{"compound": "orthorhombic HfNb2Sb", "space_group": "Cmcm", "method": "HLE17", "calculated band gap [eV]": 0.00}
{"compound": "monoclinic ordered Mg1.5Hg0.5OS", "space_group": "C2", "method": "HSE06", "calculated band gap [eV]": 2.31}
{"compound": "TiNi2Si6", "space_group": "P-3m1", "method": "HSE06", "calculated band gap [eV]": 0.00}
{"compound": "monoclinic Ba2InSe4", "space_group": "P21/m", "method": "r2SCAN", "calculated band gap [eV]": 0.00}
{"compound": "InAl2N3", "space_group": "Imm2", "system": "(100) surface, 9.6 Å film", "method": "HSE06", "calculated band gap [eV]": 2.55}
{"compound": "monoclinic BaCF(010)", "space_group": "C2/m", "system": "4.3 Å film", "method": "HISS", "calculated band gap [eV]": 4.78}
{"compound": "cubic YRhPdZn(110)", "space_group": "F-43m", "system": "6.8 Å film", "method": "PBEsol", "calculated band gap [eV]": 0.00}
{"compound": "rhombohedral Sc4RhPt2Zn(10-10)", "space_group": "R-3m", "system": "6.6 Å film", "method": "HSE06", "calculated band gap [eV]": 0.00}
{"compound": "orthorhombic MnFe5Al6(010)", "space_group": "Cmmm", "system": "6.1 Å film", "method": "PBEsol", "calculated band gap [eV]": 0.00}
{"compound": "tetragonal BaRhB", "space_group": "P4/nmm", "method": "LDA", "calculated band gap [eV]": 0.00}
{"compound": "hexagonal Ti4AuC2Sb(11-20)", "space_group": "P-6m2", "system": "7.8 Å film", "method": "HSE06", "calculated band gap [eV]": 0.00}
{"compound": "NbS2", "space_group": "P42/mnm", "experiment": "NbS2 (P63/mmc): band gap = 0 eV (a metal, no gap)", "method": "MS1", "calculated band gap [eV]": 0.00}
{"compound": "Be3N2", "system": "(10-10) slab, about 7 Å thick, with Zn for the outermost Be", "method": "HISS", "calculated band gap [eV]": 3.05}
{"compound": "hexagonal Zr3CoAl3Sn2(10-10)", "space_group": "P-62m", "system": "18.1 Å film", "method": "r2SCAN", "calculated band gap [eV]": 0.00}
{"compound": "monoclinic ordered Hf0.5Ti2.5Rh4In", "space_group": "P2/m", "method": "PBEsol", "calculated band gap [eV]": 0.00}
{"compound": "tetragonal TiNbWAl(110)", "space_group": "P4mm", "system": "6.9 Å film", "method": "HSE06", "calculated band gap [eV]": 0.00}